DFT results

CuNCO (space group Cm, monoclinic) by rVV10 => G_VRH 5.81 GPa, VRH Young's modulus 15.96 GPa, Hill-averaged Poisson ratio 0.373, longitudinal wave speed cL in a polycrystal 2.959 km s⁻¹, transverse wave speed cT in a polycrystalline solid 1.332 km s⁻¹
Mg2PbCl6 (space group P-31m) by GGA-PBEsol (remark: without LO-TO splitting) => maximum zone-center phonon frequency (no LO-TO splitting) 288 cm-1
intermetallic LaPtPdIn2 (space group P4/nmm, tetragonal) by GGA-PBEsol => lattice parameter a 4.260 angstrom, lattice parameter c 12.13 angstrom, calculated density 10.11 g/cc, ⟨dNN⟩ 2.795 angstrom
copper zinc silicide (Cu2ZnSi2) (space group C2/m, monoclinic) by r²SCAN => density of states N(E) averaged over approximately EF ± 0.2 eV 0.281 states/eV per atom
Co2Cu2NiAl5 (space group P-1) by HSE (remark: doubtful: it includes the strain energy of another functional's geometry) => E_f -0.36 eV atom⁻¹
ScCa3NP2 (space group Immm, orthorhombic) by GGA-PBEsol (remark: doubtful: the gap is so narrow that the bands may be inverted) => conduction-band effective mass 0.20 m₀
CrRuP (space group Pnma), +1.6% biaxial strain in the (001) plane by r²SCAN => magnetic moment per atom 0.00 μB/atom
hafnium zirconium chromium nitride (Hf2ZrCr3N6) (space group P-62m, hexagonal) by HSEsol (remark: doubtful: the average over energy may be far from the value at the Fermi level itself, and can even change the other way) => density of states N(E) averaged over approximately EF ± 0.4 eV 0.307 states/eV per atom
magnesium silver hafnium selenide (MgAg2HfSe4) (space group I-4, tetragonal) by r²SCAN => E_f -0.91 eV atom⁻¹
RbCsI2O6 (space group Pm, monoclinic) by GGA-PBEsol => absorption edge at α = 10 μm⁻¹ 3.254 eV, R at 589 nm 14.87 %, refractive index at 589 nm 2.255, optical extinction coefficient at a wavelength of 589 nm 0.000, refractive index at 193 nm 1.883, optical extinction coefficient at a wavelength of 193 nm 0.668
thallium manganese fluoride (Tl2MnF6) (space group P-3m1, trigonal) by GGA-PBEsol (remark: without LO-TO splitting) => maximum zone-center phonon frequency (no LO-TO splitting) 580 cm-1
Ag3AuCd2Ge2S4Se4 (space group C2) by PBEsol+D3(BJ) (remark: doubtful: it includes the strain energy of another functional's geometry) => E_f -0.19 eV atom⁻¹
Cu2CdSiSe4 (space group Pmn21) by r2SCAN+D4 => optical transition energy (median) 4.829 eV
Ga2SSe2 (space group C2/m) by PET-MAD-S 1.6 (machine-learned potential) (remark: without LO-TO splitting) => maximum zone-center phonon frequency (no LO-TO splitting) 318 cm-1
Hg2Mg3SSe4 (space group R3m), +2.4% uniaxial strain along [0001], other dimensions held by HSE => calculated band gap 0.99 eV
Al4SiC4 (space group P63mc), at 1.5 GPa by GGA-PBEsol => direction-averaged hole mass mh (harmonic mean) 1.076 m₀
intermetallic VMnFeGa (space group F-43m, cubic), +3.6% [111] uniaxial strain by PBEsol+DMFT => calculated band gap 0.00 eV
ordered Ga0.5Al0.5Sb (space group P63mc, hexagonal) by r2SCAN+D3(BJ) => E_f 0.05 eV atom⁻¹
AgInTeSe (space group Pc), P1 order with 50% unlike pairs by HSE => calculated density 5.717 g/cc, ⟨dNN⟩ 2.676 angstrom, lattice parameter a 7.639 angstrom, lattice constant b 8.985 angstrom, lattice parameter c 7.641 angstrom, lattice angle β of the conventional cell 108.0 °
VMnFeAl (space group F-43m) by LDA => magnetic moment per atom 0.16 μB/atom; vs experimental value: saturation moment per atom 0.21 μB (quaternary Heusler with Fe/Mn disorder, 3 K, isothermal magnetization)
BaLiSeF (space group P4/nmm) by GGA-PBEsol => lowest q = 0 optical phonon frequency ν_opt (minus sign if imaginary) 80.06 cm-1, one-third of the trace of the high-frequency dielectric tensor 4.291, directionally averaged long-wavelength refractive index 2.071, Δn (ne − no) -0.117
CoIrHf3Si4 (space group Cm) by PET-OMat-S (machine-learned potential) => volume 15.8 A^3/atom
intermetallic CoNi5 (space group P-62m, hexagonal), +2% (0001) biaxial strain by TM => magnetic moment per atom 0.86 μB/atom
iron indium antimonide (Fe6InSb) (space group P4/mmm, tetragonal), (001) biaxial strain, ε∥ = +3.6%, ε⊥ = 0 by LDA => density of states N(E) averaged over approximately EF ± 0.2 eV 1.056 states/eV per atom, spin polarization ratio near the Fermi energy -51.96 %, largest on-site spin moment 2.390 Bohr magnetons, magnetocrystalline anisotropy energy (positive for an easy axis) -0.056 meV per atom, K_MCA (> 0 for an easy axis) -0.660 MJ/m³, orbital contribution to the magnetic moment of the most magnetic element 0.069 Bohr magnetons
intermetallic Lu3Ru2Al (space group P4/mmm, tetragonal), (001) biaxial strain, ε∥ = -3.6%, ε⊥ = 0 by GGA-PBEsol => density of states N(E) averaged over approximately EF ± 0.2 eV 0.509 states/eV per atom, E_strained − E_unstrained 46.33 meV per atom, mean in-plane normal stress in the tension-positive convention -11.25 GPa
Ca2Sr2As2Se (space group I4/mmm, tetragonal), at p = 1 GPa by HSE => calculated band gap 1.13 eV
rubidium mercury scandium telluride (RbHg2ScTe4) (space group I222, orthorhombic), +2.25% [010]/[100] shear strain by rev-vdW-DF2 => direction-averaged hole mass mh (harmonic mean) 1.093 m₀, E_strained − E_unstrained 0.796 meV per atom, shear stress σs 0.297 GPa
cadmium lead oxide (CdPbO3) (space group R-3, rhombohedral), lattice fixed to that of CdSnO3 by LDA (remark: doubtful: the gap is so narrow that the bands may be crossed or inverted) => calculated Eg (direct) 0.097 eV
ordered W0.25Mo0.75Se2 (space group P-6m2, hexagonal), -2% (0001) biaxial strain by GFN1-xTB (tight binding) (remark: doubtful: it relaxed to a cell whose proportions differ from the given one's by over 8%) => volume 19.1 A^3/atom
CsCoBr3 (space group P63/mmc) by GGA-PBEsol => density of states N(E) averaged over approximately EF ± 0.2 eV 0.907 states/eV per atom, spin polarization ratio near the Fermi energy -83.92 %, largest on-site spin moment 2.371 Bohr magnetons
scandium cobalt carbide (ScCoC) (space group P42/mmc, tetragonal), (110)-layered antiferromagnetic order by r²SCAN (remark: doubtful: it includes the strain energy of another functional's geometry) => total energy with respect to the ferromagnetically initialised solution -53.40 meV per Co atom
Y2Co2CIn2 (space group C2/m, monoclinic) by PET-OMat-S (machine-learned potential) => G_VRH 35.22 GPa, VRH Young's modulus 92.34 GPa, Hill-averaged Poisson ratio 0.311, longitudinal wave speed cL in a polycrystal 4.369 km s⁻¹, transverse wave speed cT in a polycrystalline solid 2.288 km s⁻¹, ΘD (elastic) 285.8 K